- Na2 Pb1 S3 Se1 Zn1 in No. 8: r²SCAN lowest optical phonon at the zone centre (negative if imaginary) 55.08 cm⁻¹
- Si1 Sn9 in No. 160, +1% isotropic strain within the (0001) plane: DFT-LDA density of states within about 0.2 eV of the Fermi level 0.072 states/eV per atom, energy relative to the unstrained cell 1.976 meV/atom, mean in-plane stress, positive in tension 0.971 GPa
- Au2 Ge1 S2 Se2 Zn1 in No. 5: r²SCAN electron effective mass 0.34 m_e
- Fe1 In1 Rh2 in No. 166, -1% isotropic strain within the (0001) plane: r²SCAN (remark: not the ground state) density of states within about 0.4 eV of the Fermi level 0.581 states/eV per atom, highest zone-centre vibration of the computed cell 223.2 cm⁻¹, largest spin moment on one atom 3.538 μB, energy relative to the unstrained cell 3.185 meV/atom, mean in-plane stress, positive in tension -3.399 GPa
- Ga1 In1 Zr6 in No. 200: HSE volume 21.6 Å³/atom
- Ga1 O5 S1 Sb1 Zn2 in No. 1: DFT-LDA electron effective mass 0.16 m_e
- Cd3Zn2Se3STe in Cm, +1% uniaxial strain along [010]: Stillinger-Weber (force field) lowest optical phonon at the zone centre (negative if imaginary) 60.07 cm⁻¹
- C2 Nb3 in No. 164: GGA-PBEsol formation energy -0.58 eV/atom
- cristobalite-type AlPO4 in I-4: r²SCAN volume 15.4 Å³/atom [experimental value: AlPO4 (P3121): volume 12.86 Å³/atom (diffraction)]
- Ag3 Ni1 Pd1 in No. 10, 4 GPa: GGA-PBEsol magnetic moment 0.02 μB/atom
- Rb2AuAs in Cmcm: HSE transverse speed of sound in a polycrystal 1.175 km/s, elastic Debye temperature 121.3 K
- Bi1 Li1 S1 Se1 in No. 160: AFQMC cohesive energy 3.305 eV/atom
- HfScAu8Zn2 in P-1, at 4.5 GPa: DFT-LDA volume 16.1 Å³/atom
- Cd4 Se5 Sn1 in No. 139, under uniaxial strain of -1% in the [110] direction: HISS calculated band gap 0.00 eV
- Ni1 O1 Zr3 in No. 63: optB88-vdW density of states within about 0.2 eV of the Fermi level 0.697 states/eV per atom
- Mg3Ir2RhGa3 in P-62m: r2SCAN+SOC calculated band gap 0.00 eV